Simulation summary

formula & symmetry & case & experiment & functional & remark & result \\
\hline
K$_{2}$RbCsSe$_{2}$ & P4mm, No. 99 & - & - & DFT-LDA & without LO-TO splitting & highest phonon wavenumber at q = 0 (without LO–TO splitting) 167 1/cm \\
AlAg$_{2}$BS$_{4}$ & I$\bar{4}$, No. 82 & +1.5% biaxial strain in the (001) plane, other dimensions held & - & HSE06 hybrid DFT & - & calculated energy band gap 3.1 eV \\
Sr5AsP7 & Cm & - & - & PET-OMat-S (machine-learned potential) & - & V/N 27 Å3/atom \\
AlNaS$_{2}$ & C2/c, No. 15 & - & - & GGA-PBEsol & - & calculated energy band gap 3.4 eV \\
Nb$_{2}$TaTiC$_{2}$ & P3m1, No. 156 & - & - & WC & doubtful: it includes the strain energy of another functional's geometry & formation energy from the elements -0.6 eV per atom \\
cubic Er$_3$InO & Pm$\bar{3}$m & - & - & r2SCAN meta-GGA & - & magnetic moment 1.6 μ_B/atom \\
AlHgSBr & Cm, No. 8 & - & - & MACE-MPA-0 (machine-learned potential) & doubtful: it relaxed to a cell whose proportions differ from the given one's by over 8% & lowest zone-center optical phonon frequency (negative if imaginary) 12.54 1/cm \\
Fe$_{2}$GdSi$_{2}$ & I4/mmm, No. 139 & - & - & GGA-PBEsol & without LO-TO splitting & highest phonon wavenumber at q = 0 (without LO–TO splitting) 431 1/cm \\
L12 Pt$_{3}$Zr & - & - & volume = 15.88 Å³/atom (diffraction) & GGA-PBEsol & - & V/N 16 Å3/atom \\
SiGe & P6$_{3}$mc, No. 186 & +1% biaxial strain in the (10-10) plane, other dimensions held & - & DFT-LDA & - & strain-induced change in total energy 2.754 meV per atom; avg. in-plane stress (+ = tension) 2.094 GPa \\
AuK$_{2}$Br$_{4}$ & P4/mmm, No. 123 & - & - & optB88-vdW & - & G$_{VRH}$ 8.10 GPa; Hill-averaged Young's modulus 20.63 GPa; elastic constant C$_{11}$ 32.37 GPa; elastic constant C$_{12}$ 11.16 GPa; elastic constant C$_{13}$ 6.93 GPa; elastic constant C$_{33}$ 23.92 GPa \\
Ta2RuCu & Cmmm & - & - & GGA-PBEsol & - & average DOS within approximately ±0.2 eV of the Fermi level 0.720 states/eV per atom; mean Fermi speed 4.848 10⁵ m/s; G$_{VRH}$ 74.68 GPa; Hill-averaged Young's modulus 202.6 GPa; ħω_p (directional average) 5.958 eV; (ρλ)_avg over directions 7.935 10⁻¹⁶ Ω m² \\
Ag$_{3}$Pt$_{5}$ & Cmmm, No. 65 & - & - & GGA-PBEsol & - & elastic Debye temperature θ$_{D}$ 249.4 K \\
tetragonal antiperovskite Li$_{2}$HOCl & - & - & - & optB88-vdW & - & V/N 12 Å3/atom \\
ZnCd$_{2}$MgSSe$_{3}$ & Pm, No. 6 & - & - & r2SCAN meta-GGA & - & orientationally averaged effective hole mass (harmonic average) 0.376 m0 \\
Pd$_{2}$LaMgSi & I$\bar{4}$m2, No. 119 & on the lattice of MgLaPd2Ga & - & TM & - & average DOS within approximately ±0.2 eV of the Fermi level 0.738 states/eV per atom \\